We ran r2SCAN+U on CaCr2(PO4)2 in P-1 and found that its average volume per atom is 12.3 A^3/atom. Experiment gives CaCr2(PO4)2 (C2/c) a volume of 12.50 Å³/atom (diffraction).